monoclinic UPtAs (Cc) by DFT-r2SCAN -> ρ 13.17 g/cm³, signed distance to the hull of all other phases (positive above) 36 meV/atom, cohesive energy of the solid 5.65 eV per atom, density of states at the Fermi energy 0.72 per eV per atom
orthorhombic Cr$_2$MnSi$_6$ (Immm) by DFT-PBE -> incompressibility 193 GPa
cubic Co$_3$Ga (Fm-3m), transition: Curie by PBE linear response, Monte Carlo -> Curie point from linear-response theory 906 K
RbBF4 (I41/amd) by DFT-r2SCAN -> ρ 3.22 g/cm³, cohesive energy of the solid 4.99 eV per atom
hexagonal CaCdO$_2$ (P6$_3$/mmc) by r²SCANh -> calculated minimum vertical gap between the valence and conduction bands 2.98 eV, ρ 5.78 g/cm³; vs lab value: Cd0.5Ca0.5O (alloy, Fm-3m): optical gap = 2.83 eV
Mn2RhIr (Fm-3m) by DFT-r2SCAN -> ρ 12.05 g/cm³, cohesive energy of the solid 5.17 eV per atom
hexagonal silicon pyrophosphate (SiP$_2$O$_7$) (P6$_3$/m) by DFT-HSE06 -> calculated band gap 8.22 eV
tetragonal RbCoO$_2$ (P4/nmm) by r²SCAN+U -> net magnetization 0.00 μ_B/atom
tetragonal BaCaCo$_2$O$_5$ (P4mm) by r²SCAN+U -> calculated band gap 0.00 eV
KCu2F5 (I4/mmm) by DFT-r2SCAN -> net magnetization 0.00 μ_B/atom
BiO2 (P2/c) by r²SCAN+D4 -> atomic volume 14.4 Å3/atom; vs lab value: BiO2 (P21/m): volume = 23.80 Å³/atom (298 K, diffraction)
tetragonal magnesium perchlorate (Mg(ClO$_4$)$_2$) (I-4m2), compare: mixture by PBEsol against the same mixture -> PBEsol decomposition energy ΔE$_{decomp}$ (compound minus competing-phase mixture) 47 meV/atom
cubic lithium ferrite (LiFe$_5$O$_8$) (F-43m) by DFT-r2SCAN -> net magnetization 1.07 μ_B/atom; vs lab value: Li0.5Fe2.5O4 (alloy, spinel): saturation moment per atom = 0.371 μB
trigonal LiVO$_2$ (P3m1) by r²SCAN+U -> calculated band gap 1.19 eV
rhombohedral ZnBeS$_2$ (R3m) by DFT-r2SCAN -> net magnetization 0.00 μ_B/atom
Cs2NaVCl6 (Fm-3m) by r²SCAN+U+rVV10 -> enthalpy of formation -2.02 eV per atom
Pd3Sn2 (Pnma) by DFT-PBE -> ρ 9.83 g/cm³, signed distance to the hull of all other phases (positive above) 12 meV/atom, cohesive energy of the solid 4.01 eV per atom, density of states at the Fermi energy 0.51 per eV per atom; vs lab value: Pd3Sn2 (stannopalladinite): density = 10.2 g/cm³
hexagonal Ba$_2$MnPtO$_6$ (P-6m2) by r²SCAN+U -> calculated band gap 2.21 eV
Ca₂Li₄RbSb₃ (R3̄m) by DFT-r2SCAN -> ρ 3.50 g/cm³, signed distance to the hull of all other phases (positive above) 31 meV/atom, cohesive energy of the solid 2.79 eV per atom
tetragonal Rb$_7$Mn$_2$F$_{11}$ (I4/mmm) by r²SCAN+U -> ρ 3.93 g/cm³, signed distance to the hull of all other phases (positive above) 12 meV/atom
NaNiCoF6 (Cm) by r²SCAN+U -> ρ 3.82 g/cm³, signed distance to the hull of all other phases (positive above) 40 meV/atom
orthorhombic UPtGe (Imm2) by DFT-r2SCAN -> enthalpy of formation -0.87 eV per atom
orthorhombic manganese(III) oxyhydroxide (MnO(OH)) (Pmn2$_1$) by r²SCAN+U+rVV10 -> atomic volume 8.4 Å3/atom; vs lab value: MnO(OH) (Pnma): volume = 8.72 Å³/atom (diffraction)
B₅CuSe₄ (I4̄) by DFT-HSE06 -> calculated minimum vertical gap between the valence and conduction bands 2.63 eV
NaNbF6 (Fm-3m) by DFT-HSE06 -> calculated minimum vertical gap between the valence and conduction bands 7.78 eV, ρ 2.56 g/cm³, signed distance to the hull of all other phases (positive above) -77 meV/atom
CsGdZnTe3 (Cmcm) by DFT-PBE -> atomic volume 38.2 Å3/atom; vs lab value: volume = 35.98 Å³/atom (153 K, diffraction)
cubic Na$_2$Pb$_3$ (P4$_1$32), no spin by DFT-r2SCAN -> ρ 7.73 g/cm³, cohesive energy of the solid 2.29 eV per atom, density of states at the Fermi energy 0.331 per eV per atom
orthorhombic Li$_3$CuS$_2$ (Ibam) by DFT-r2SCAN -> calculated band gap 2.23 eV
trigonal Ca$_3$CdSn$_2$ (P-3m1) by DFT-PBEsol -> electrical resistivity of a square nanowire 8 nm wide at room temperature 64.4 μΩ-cm
cubic Si$_2$O$_3$Br$_2$ (I2$_1$3) by DFT-r2SCAN -> atomic volume 22.7 Å3/atom
orthorhombic MnPdF$_4$ (Cmmm) by r²SCAN+U -> largest local moment 4.28 μ_B, μ_0M_s 0.99 T
Pb3(CO3)2F2 (C2) by r²SCAN+rVV10 (remark: without LO-TO splitting) -> top zone-centre optical mode 1469 1/cm